{"formula": "La2AgCu3As4", "sg": "P-4m2", "case": "neutral vacant lanthanum site, 30-atom supercell, elemental reference states", "xc": "DFT (r2SCAN)", "defect formation energy [eV]": 3.84}
{"formula": "Ca2Pd3AgSb4", "sg": "P-4m2", "case": "neutral Ca vacancy, 30-atom cell", "xc": "v2-sregTM", "density of states within about 0.4 eV of the Fermi level [states/eV per atom]": 0.456}
{"formula": "Co2ZrSi2", "sg": "I4/mmm", "case": "Au substituting for Co, 1 in 10", "xc": "hybrid DFT (HSE06)", "remark": "doubtful: it includes the strain energy of another functional's geometry", "substitution energy [eV]": 1.48}
{"formula": "ordered V2Mo0.25W0.75Ni", "sg": "I4/mmm", "xc": "HSE12", "remark": "doubtful: the cell and its end members may not have kept one structure", "energy of mixing from V2MoNi and V2WNi in the P4/mmm structure [meV/atom]": 2.643}
{"formula": "wurtzite-stannite Ag2HgSnSe4", "xc": "SevenNet-0 (machine-learned potential)", "energy of formation [eV/atom]": -0.26}
{"formula": "(100) Pt5Ni4 surface", "sg": "C2/m", "case": "thickness t = 8.0 Å", "xc": "DFT (PBEsol)", "calculated band gap [eV]": 0.00}
{"formula": "Ti4ZnGeC2", "sg": "P-6m2", "case": "substitutional nitrogen on the carbon site, 1 out of 8", "xc": "hybrid DFT (HSE06)", "substitution energy [eV]": -1.75}
{"formula": "Fe2Si3", "sg": "P-3m1", "xc": "rev-vdW-DF2", "density of states within about 0.4 eV of the Fermi level [states/eV per atom]": 0.625}
{"formula": "(010) ScNiP surface", "sg": "Pnma", "case": "thickness t = 3.7 Å", "xc": "DFT (r2SCAN)", "mean distance to the nearest neighbour [Å]": 2.326, "distance between the film's outermost nuclei [Å]": 1.880, "shortest distance between two atoms [Å]": 2.225}
{"formula": "ScVO4", "sg": "Cmcm", "case": "Ta substituting for V, 1 in 6", "xc": "hybrid DFT (HSE06)", "calculated widest gap near the Fermi level [eV]": 4.812, "calculated gap between filled and empty levels [eV]": 4.812, "expt.": "undoped ScVO4 (I41/amd): optical gap = 3.49 eV (77 K, lowest band of the luminescence excitation spectrum)"}
{"formula": "PbB2Se4", "sg": "I422", "case": "P substituting for Se, 1 in 16", "xc": "hybrid DFT (HSE06)", "calculated widest gap near the Fermi level [eV]": 1.445, "calculated gap between filled and empty levels [eV]": 0.461, "net spin moment of the cell [μB]": 1, "largest spin moment on one atom [μB]": 0.247}
{"formula": "AgGa2Se4", "sg": "P-42m", "case": "substitutional gold on the silver site, 1 out of 4", "xc": "DFT (r2SCAN)", "substitution energy [eV]": 0.36}